Computed values

* Ge2Sn (space group P-3m1, #164), neutral Ge_Sn, 24-atom cell, Sn-rich: PET-MAD-S 1.6 (machine-learned potential) energy of formation -0.4 eV
* Ge2O8SiSn (space group C2, #5), Sb_Ge, 1 in 4: DFT (PBE) (remark: doubtful: it includes the strain energy of another functional's geometry) substitution energy 2.7 eV
* As2Zr (space group Pnma, #62): r2SCAN+rVV10 electronic density of states near the Fermi level (within about 0.4 eV) 0.156 states/eV per atom
* MgZnSi2N4 (space group Pc), neutral Zn-on-Mg antisite, 32-atom cell: HSE06 hybrid DFT theoretical largest Eg near the Fermi energy 4.915 eV, theoretical HOMO-LUMO energy gap ΔEHL 4.915 eV
* Al2C3Zr5 (space group R-3m, #166), B_C (site 1 of 2), 1 in 9: PET-MAD-S 1.6 (machine-learned potential) substitution energy 1.4 eV
* monoclinic CoGe (space group C2/m), (100) surface, 11.4 Å film: MS2 theoretical bandgap energy 0.0 eV [measured: bulk CoGe (P213): band gap = 0 eV (metallic, no gap)]
* As3Li4PZn4 (space group P-43m, #215), Si_P, 1 in 4: DFT (PBE) substitution energy 1.5 eV
* AlInN6Sc4 (space group C2/m, #12): HSEsol theoretical bandgap energy 1.9 eV
* beta-FeB (space group Pnma), (001) surface, 5.9 Å film: DFT (PBEsol) electronic density of states near the Fermi level (within about 0.2 eV) 0.606 states/eV per atom, electron spin polarization in an energy window around EF -50.20 %, largest local magnetic moment (spin contribution) 1.944 Bohr magnetons
* Au3Sc (space group P63/mmc, #194), neutral v_Au, 24-atom cell, Au-rich: LAK (remark: doubtful: it includes the strain energy of another functional's geometry) energy of formation 0.3 eV
* O2W, thin film exposing the (110) face, about 10 Å thick, with Se for the outermost O: DFT (PBE) work function φ 4.5 eV
* BiSbTe3, Se substituting for Te (next to 2 Bi and 1 Sb) in a sheet, 1 in 12: DFT (PBEsol) substitution energy -0.2 eV
* MoTaW (space group Fmm2, #42), (100) facet, 4.7 Å film: DFT-LDA electronic density of states near the Fermi level (within about 0.2 eV) 1.397 states/eV per atom
* NaLaO2 (space group R-3m), (11-20) surface, 7.2 Å film: HSE06@PBE conduction band minimum below the vacuum level 1.1 eV
* NbWO4 (space group I-4m2), (100) surface, 6.0 Å film: RPBE theoretical bandgap energy 0.0 eV
* Zr2N (space group P42/mnm): LDA+SOC electronic density of states near the Fermi level (within about 0.4 eV) 0.539 states/eV per atom